(11$\bar{2}$0)-oriented hexagonal Pt$_{2}$Bi$_{3}$ surface in P6$_{3}$/mmc / r2SCAN meta-GGA / work function 4.2 eV
(110)-oriented tetragonal Ba$_{2}$IrN$_{2}$ surface in I4/mmm / r2SCAN meta-GGA / work function 2.3 eV
(001)-oriented tetragonal W$_{5}$Mn$_{4}$Ru surface in P4/mmm / r2SCAN meta-GGA / work function 3.9 eV
(131)-oriented orthorhombic Mn$_{2}$CoAl$_{2}$B$_{2}$ surface in Cmmm / r2SCAN meta-GGA / work function 4.5 eV
(111)-oriented orthorhombic Mn$_{5}$Co$_{3}$ surface in Cmmm / r2SCAN meta-GGA / work function 3.9 eV
(111)-oriented cubic V$_{3}$Co$_{20}$B$_{6}$ surface in Fm$\bar{3}$m / r2SCAN meta-GGA / work function 4.6 eV
(011)-oriented orthorhombic Hf$_{3}$SiC surface in Cmcm / r2SCAN meta-GGA / work function 3.8 eV
(201)-oriented orthorhombic CaNi$_{3}$Zn$_{2}$ surface in Cmmm, non-spin-polarized / r2SCAN meta-GGA / work function 3.9 eV
(201)-oriented tetragonal Ta$_{2}$CrB$_{2}$ surface in P4/mbm, non-spin-polarized / DFT (PBEsol) / work function 4.7 eV
(100)-oriented tetragonal CaPt$_{4}$Ge$_{2}$ surface in P4$_{2}$/mnm / r2SCAN meta-GGA / work function 3.4 eV
(110)-oriented B2 nickel monoaluminide surface, non-spin-polarized / r2SCAN meta-GGA / work function 4.8 eV [measured: work function = 4.81 eV (CsCl structure (B2), (110) face, photoemission low-energy cutoff)]
La2Ni2Ge in Immm, (112) surface, no spin / r2SCAN meta-GGA / work function 3.0 eV
(112)-oriented orthorhombic HfMnGe surface in Pnma / r2SCAN meta-GGA / work function 4.2 eV
(110)-oriented tetragonal lithium manganese oxide surface / r2SCAN meta-GGA / work function 4.6 eV [measured: LiMn2O4 (spinel, Fd-3m): work function = 6.2 eV]
(20$\bar{2}$1)-oriented hexagonal TiCrAs surface in P$\bar{6}$2m / r2SCAN meta-GGA / work function 4.0 eV
(110)-oriented orthorhombic HfMoSi surface in Pnma / r2SCAN meta-GGA / work function 3.9 eV
Ti2MnCu in Fm-3m, (221) surface, no spin / r2SCAN meta-GGA / work function 3.8 eV
(130)-oriented orthorhombic HfTi$_{2}$N$_{4}$ surface in Cmcm / r2SCAN+rVV10 / work function 4.3 eV
(112)-oriented orthorhombic MgNi$_{2}$Si$_{2}$ surface in Cmcm, non-spin-polarized / r2SCAN meta-GGA / work function 4.6 eV
(001)-oriented tetragonal LaFe$_{9}$Si$_{4}$ surface in I4/mcm / r2SCAN meta-GGA / work function 3.2 eV
(103)-oriented tetragonal YFe$_{2}$Si$_{2}$ surface in I4/mmm, non-spin-polarized / DFT (PBEsol) / work function 4.2 eV
Ag6NiF12 in R-3, (11-20) surface / r2SCAN meta-GGA / work function 6.4 eV
(110)-oriented orthorhombic SrIr$_{2}$In$_{5}$ surface in Immm / r2SCAN meta-GGA / work function 3.4 eV
(11$\bar{2}$0)-oriented hexagonal Hf$_{2}$Mn$_{3}$Ge surface in P6$_{3}$/mmc / r2SCAN meta-GGA / work function 4.1 eV
(120)-oriented orthorhombic FeCo$_{2}$B surface in Pnma / r2SCAN meta-GGA / work function 4.5 eV
WIr2 in Pnma, (010) surface / r2SCAN meta-GGA / work function 5.2 eV
(130)-oriented orthorhombic W$_{3}$NiB$_{3}$ surface in Cmcm, non-spin-polarized / r2SCAN meta-GGA / work function 5.0 eV
(100)-oriented orthorhombic V$_{6}$Mo$_{5}$Al surface in Immm / r2SCAN meta-GGA / work function 4.7 eV
corundum-type Ti2O3 in R-3c, (11-23) surface / r2SCAN meta-GGA / work function 2.9 eV [measured: Ti2O3 (R-3c): work function = 3.9 eV (single crystal, (10-12) face, UHV cleaved)]
(10$\bar{1}$4)-oriented rhombohedral Sc$_{3}$Fe$_{7}$B$_{2}$ surface in R$\bar{3}$m / r2SCAN meta-GGA / work function 3.6 eV
(11$\bar{2}$2)-oriented C14 TiZn$_{2}$ surface in P6$_{3}$/mmc / DFT (PBEsol) / work function 4.2 eV
YCo3Ni2 in P6/mmm, (20-21) surface / r2SCAN meta-GGA / work function 3.9 eV